Formula  Symmetry  System  Theory  Remark  Highest zone-center phonon [cm-1]  experiment
MgYAuPb  F-43m, No. 216  under biaxial strain of +2% in the (001) plane, other dimensions fixed  SevenNet-0 (machine-learned potential)  without LO-TO splitting  159  -
CdHgSe2  P-4m2  -  LDA  without LO-TO splitting  189  -
chromium mononitride  P63/mmc, No. 194  -  PET-OMat-S (machine-learned potential)  without LO-TO splitting  646  CrN (Fm-3m): highest zone-centre phonon 403 cm⁻¹ (film, 300 K, far-infrared ellipsometry)
ZrSe2  Fm-3m  -  PBE  without LO-TO splitting  150  -
Cd2HgTe3  I-4m2, No. 119  -  PBEsol  without LO-TO splitting  148  -
zinc-blende ZnS  F-43m  -1.6% uniaxial strain along [001]  PBE  without LO-TO splitting  264  unstrained ZnS (F-43m): highest zone-centre phonon 278 cm⁻¹ (at 16 K, by Raman scattering)
W3Mo2N5  Amm2  -  PET-OMat-S (machine-learned potential)  without LO-TO splitting  572  -
AlSc2N3  Immm, No. 71  -  PET-OMat-S (machine-learned potential)  without LO-TO splitting  613  -
RbK2Mn2F7  I4/mmm, No. 139  +1% isotropic strain within the (001) plane  MACE-MPA-0 (machine-learned potential)  not the ground state; without LO-TO splitting  370  -
In4GaAsSb4  R-3m, No. 166  -  PET-OMat-S (machine-learned potential)  without LO-TO splitting  116  -
PtCu2  P-3m1  -  PET-MAD-S 1.6 (machine-learned potential)  without LO-TO splitting  241  -
Ni4AgCuSb2  Pm  -  PET-OMat-S (machine-learned potential)  without LO-TO splitting  231  -
WMoSSe3  Cm, No. 8  -  PBE+D3(BJ)  without LO-TO splitting  398  -
PbAl2ZrO6  I-42m, No. 121  -  SevenNet-l3i5 (machine-learned potential)  without LO-TO splitting  705  -
SnGeO4  I-4m2  +1.2% uniaxial strain along [001]  PBE+D3(BJ)  without LO-TO splitting  757  -
KPb2PCl2  P-6m2, No. 187  pressurized to 6 GPa  PBE+D3(BJ)  without LO-TO splitting  278  -
Mo2SeTe3  P3m1  +1% uniaxial strain along [0001]  rVV10  without LO-TO splitting  295  -
tin(IV) sulfide  -  two-dimensional crystal, uniaxial Δa/a0 = +4%, with a the shortest lattice vector  PBE  without LO-TO splitting  334  -
ordered Hg0.5Zn0.5S  P3m1, No. 156  -  MACE-MPA-0+D3(BJ) (machine-learned potential)  without LO-TO splitting  321  -
B2 MgSc  Pm-3m, No. 221  -  PBEsol+U  without LO-TO splitting  266  -
Zn5HgS6  P3m1, No. 156  -  PET-OMat-S (machine-learned potential)  without LO-TO splitting  332  -
HfZr2S3Se3  P3m1, No. 156  -  PET-MAD-S 1.6+D3(BJ) (machine-learned potential)  without LO-TO splitting  321  -
CdZn2SnSe2Te2  Cmm2  -  SevenNet-0+D3(BJ) (machine-learned potential)  doubtful: it relaxed to a cell whose proportions differ from the given one's by over 8%; without LO-TO splitting  187  -
W7Co  C2/m, No. 12  -  EAM (force field)  not the ground state; without LO-TO splitting  243  -